DFT results

At the G0W0 from r2SCAN (with r2SCAN's spin-orbit coupling added) level, tetragonal NaZn₂GaSe₄ [I-42m] shows a calculated min. direct gap (G0W0, incl. SOC) of 2.71 eV and a calculated G0W0+SOC direct–fundamental gap difference of 0.00 eV.
According to DFT (r2SCAN), murdochite-type Ni₆MnO₈ [Fm-3m] has an atomic volume of 9.5 A^3/atom. In the lab, it shows a volume of 9.60 Å³/atom (diffraction).
According to DFT (r2SCAN), monoclinic SrW₂O₆(021) surface [C2/m] has a surface energy γ of 0.96 J m⁻².
According to r2SCAN+rVV10, orthorhombic Tm₂Hg [Pnma] has a ΔEf of -0.50 eV/atom.
According to DFT (r2SCAN), tetragonal V₅SiB₂(001) surface [I4/mcm] has a surface energy γ of 3.03 J m⁻².
At the perturbation theory (r2SCAN) level, triclinic Cu₂WO₄ [P-1] shows an ε∞ (AMSET input) of 6.5.
At the hybrid DFT (HSE06) level, theta-Al2O3 [C2/m] shows a ΔEf of -3.13 eV/atom. In the lab, Al2O3 (corundum, R-3c) shows a formation enthalpy of -1675.7 kJ/mol (single crystal, 298.15 K, combustion calorimetry).
According to linear response in PBEsol, orthorhombic MgTi₄N₅ [Immm] has an electron-phonon coupling parameter λel-ph of 0.59.